DFT results

rhombohedral Ba9Ag2Se8 in R-3m, ISPIN = 1; DFT-PBE; atomic volume 36.0 A^3/atom
rock-salt LuS in Fm-3m; DFT-r2SCAN; formation enthalpy -2.07 eV/atom; vs experimental value: formation enthalpy = -416.6 kJ/mol (powder, 298 K, Knudsen effusion mass spectrometry with Gibbs-Duhem integration)
trigonal ScTh2H6 in P-3m1; r²SCAN+rVV10; atomic volume 12.2 A^3/atom
triclinic NbThSCl7 in P-1; r²SCAN+rVV10; ρ 3.71 g/cm³; E_compound − E_competing phases 57 meV/atom; E_coh per atom 4.50 eV/atom
tetragonal Co2PaSi2 in P4/nmm; DFT-r2SCAN; ρ 9.40 g/cm³; E_coh per atom 5.75 eV/atom; DOS at the Fermi level 0.391 per eV per atom
LiNi2VO4 in P-1; r²SCAN+U; largest atomic magnetic moment 1.67 μ_B; μ0M 0.00 T; energy change from FM to the most stable non-FM ordering -13 meV per magnetic atom
orthorhombic Tl2Rb2CsBr5 in Immm; r²SCAN+rVV10; atomic volume 39.8 A^3/atom
monoclinic FeCuOF3 in C2; r²SCAN+U; ρ 4.75 g/cm³; E_compound − E_competing phases 57 meV/atom